How well do first-principles methods describe Cr3BO6 (Pnma)?

Volume
- calculated, r2SCAN+U: 9.2 Å³/atom
- calculated, r2SCAN: 9.15 Å³/atom
- calculated, HSE06: 9.12 Å³/atom
- experiment: 9.14 Å³/atom (diffraction)